Ga1 In1 S2 (Cm, No. 8) by rev-vdW-DF2 -> formation energy per atom -0.63 eV atom⁻¹
Ca1 Mg1 O8 Ti4 (Amm2, No. 38) by SOGGA11 -> mean density of states in a window of roughly ±0.4 eV centred on EF 0.459 states/eV per atom, energy relative to the composition-weighted average of CaTi2O4 and MgTi2O4 in their Cmcm forms 12.04 meV per atom
scheelite-type CaMoO4 (I41/a, No. 88), uniaxially strained by +3% along [110] by HSE06 -> calculated band gap Eg 5.02 eV; vs expt.: unstrained CaMoO4 (tetragonal scheelite, I41/a): band gap = 3.79 eV (powder, UV-vis diffuse reflectance)
Ga2 N2 Nb1 Zr3 (P3m1, No. 156) by r2SCAN (remark: without LO-TO splitting) -> highest optical phonon frequency at Γ 524 cm⁻¹
Al1 C2 Ga1 Ta4 (P-6m2, No. 187) by PET-OMat-S (machine-learned potential) -> Hill shear modulus 104.6 GPa, aggregate Young's modulus Y (VRH) 264.4 GPa, C11 312.2 GPa, C12 103.6 GPa, C13 141.6 GPa, C33 281.4 GPa
Cs2 Ge1 P2 (Ibam, No. 72) by PET-MAD-S 1.6 (machine-learned potential) -> lowest zone-center optical phonon frequency (negative if imaginary) 40.26 cm⁻¹
H6 Li2 Pt1 (Fm-3m, No. 225), biaxially strained by +3.6% in the (001) plane, cell otherwise fixed by PBEsol -> calculated Eg (direct) 4.236 eV
zinc-blende CdSe (F-43m), +3% uniaxial strain along [110], other dimensions held by bond-order (force field) -> ΔE vs. the undeformed cell 6.202 meV per atom, σ_uniaxial (tensile > 0) 2.349 GPa
Cu1 Si1 Zn1 (F-43m, No. 216), using the AuCuSi cell parameters by r2SCAN -> resistivity ρ at 300 K 8.4 micro-ohm cm
Cu6 In2 Mg1 Sc3 (Immm, No. 71) by HSE12s -> mean density of states in a window of roughly ±0.4 eV centred on EF 0.385 states/eV per atom, energy relative to the composition-weighted average of MgScCu2 and InScCu2 in their Fm-3m forms 4.345 meV per atom
Cu1 Pt1 W2 (P4/mmm, No. 123) by SOGGA -> average volume per atom 14.3 Å3/atom
HfPb2 (P21/m) by r2SCAN -> mean density of states in a window of roughly ±0.4 eV centred on EF 0.420 states/eV per atom, ω_max(Γ) of the simulation cell 138.7 cm⁻¹